triclinic C17H16N4O2 (P-1, no. 2); r²SCAN+rVV10; theoretical minimum direct band gap: 4.30 eV
monoclinic SbSe6IF6 (P2/c, no. 13); HSE06 hybrid DFT; theoretical minimum direct band gap: 2.33 eV; theoretical E_gap with SO coupling: 2.26 eV; theoretical minimum direct band gap with spin-orbit coupling: 2.32 eV
K3Ca2WO6 (C2/m); HSE06 hybrid DFT; theoretical minimum direct band gap: 1.75 eV
monoclinic FrBe2F5 (C2, no. 5); HSE06 hybrid DFT; theoretical minimum direct band gap: 8.98 eV; theoretical E_gap with SO coupling: 8.42 eV; theoretical minimum direct band gap with spin-orbit coupling: 8.58 eV
hexagonal aluminium monosulfide (P63/mmc, no. 194); HSE06 hybrid DFT; theoretical minimum direct band gap: 3.17 eV; theoretical E_gap with SO coupling: 2.14 eV
triclinic CNS2F5 (P-1, no. 2); r²SCAN+rVV10; theoretical minimum direct band gap: 3.60 eV
rhombohedral RbZn2In2F7 (R32, no. 155); HSE06 hybrid DFT; theoretical minimum direct band gap: 2.95 eV; theoretical E_gap with SO coupling: 2.14 eV
orthorhombic Na2NiSeS (Cmc21, no. 36); HSE06 hybrid DFT; theoretical minimum direct band gap: 2.66 eV; theoretical E_gap with SO coupling: 2.13 eV
CdPdH2F8 (C2/m); HSE06 hybrid DFT; theoretical minimum direct band gap: 4.35 eV; theoretical E_gap with SO coupling: 4.13 eV
Cs4RbF6 (R-3c); HSE06 hybrid DFT; theoretical minimum direct band gap: 0.33 eV
monoclinic Na2MgMoO4 (P2/m, no. 10); r²SCAN+U; theoretical minimum direct band gap: 1.32 eV
tetragonal SrRuO4 (I41/a, no. 88); HSE06 hybrid DFT; theoretical minimum direct band gap: 2.22 eV
rhombohedral Cs2RbAu3Sb2 (R-3m, no. 166); HSE06 hybrid DFT; theoretical minimum direct band gap: 1.89 eV; theoretical E_gap with SO coupling: 1.63 eV; theoretical minimum direct band gap with spin-orbit coupling: 1.87 eV
monoclinic Li2CaNpSe4 (P2/m, no. 10); HSE06 hybrid DFT; theoretical minimum direct band gap: 2.16 eV
trigonal NaTlSO4 (P31c, no. 159); HSE06 hybrid DFT; theoretical minimum direct band gap: 5.66 eV; theoretical E_gap with SO coupling: 5.40 eV; theoretical minimum direct band gap with spin-orbit coupling: 5.45 eV
trigonal SrCa2As2 (P-3m1, no. 164); GW (G0W0 from r²SCAN); theoretical minimum direct band gap: 2.78 eV; VBM quasiparticle weight Z: 0.76; QP weight at the CBM: 0.78; theoretical E_gap with SO coupling: 2.65 eV; theoretical minimum direct band gap with spin-orbit coupling: 2.76 eV
orthorhombic RbTlMgF6 (Imma, no. 74); HSE06 hybrid DFT; theoretical minimum direct band gap: 5.18 eV; theoretical E_gap with SO coupling: 5.03 eV; theoretical minimum direct band gap with spin-orbit coupling: 5.17 eV
triclinic Mg4ZrN4 (P-1, no. 2); HSE06 hybrid DFT; theoretical minimum direct band gap: 2.54 eV; theoretical E_gap with SO coupling: 2.41 eV
monoclinic Sr3ScAl2O8 (C2/c, no. 15); HSE06 hybrid DFT; theoretical minimum direct band gap: 2.36 eV
tetragonal Cs2NbOF5 (I4mm, no. 107); HSE06 hybrid DFT; theoretical minimum direct band gap: 6.39 eV; theoretical E_gap with SO coupling: 6.39 eV
cubic Li9NS3 (Pm-3m, no. 221); HSE06 hybrid DFT; theoretical minimum direct band gap: 3.49 eV; theoretical E_gap with SO coupling: 3.48 eV
rhombohedral Rb6PuI8 (R-3, no. 148); r²SCAN+U; theoretical minimum direct band gap: 1.05 eV; theoretical E_gap with SO coupling: 0.64 eV
triclinic Sr3Co3N5 (P-1, no. 2); HSE06 hybrid DFT; theoretical minimum direct band gap: 1.52 eV
triclinic C17H16F2O2 (P-1, no. 2); r²SCAN+rVV10; theoretical minimum direct band gap: 3.79 eV
tetragonal BaAgPS4 (I-4, no. 82); HSE06 hybrid DFT; theoretical minimum direct band gap: 3.37 eV; theoretical E_gap with SO coupling: 3.33 eV
Ce2CuSbS5 (Ima2); r2SCAN meta-GGA; theoretical minimum direct band gap: 0.41 eV; theoretical E_gap with SO coupling: 0.35 eV
Ruddlesden-Popper Ba3Zr2S7 (P42/mnm, no. 136); HSE06 hybrid DFT; theoretical minimum direct band gap: 1.65 eV; theoretical E_gap with SO coupling: 1.58 eV; vs expt.: band gap 1.28 eV (single crystal, 295 K, photoluminescence peak)
La2CoMnO6 (C2/m); HSE06 hybrid DFT; theoretical minimum direct band gap: 3.01 eV
monoclinic KMoO3F (P21/m, no. 11); HSE06 hybrid DFT; theoretical minimum direct band gap: 4.78 eV; theoretical E_gap with SO coupling: 4.74 eV
monoclinic Ca(BF4)F (C2/c, no. 15); r2SCAN meta-GGA; theoretical minimum direct band gap: 7.70 eV
monoclinic Tl2Cu2MnBr6 (C2/m, no. 12); HSE06 hybrid DFT; theoretical minimum direct band gap: 3.23 eV; theoretical E_gap with SO coupling: 3.13 eV
MnFe5(PO4)6 (P1); HSE06 hybrid DFT; theoretical minimum direct band gap: 2.37 eV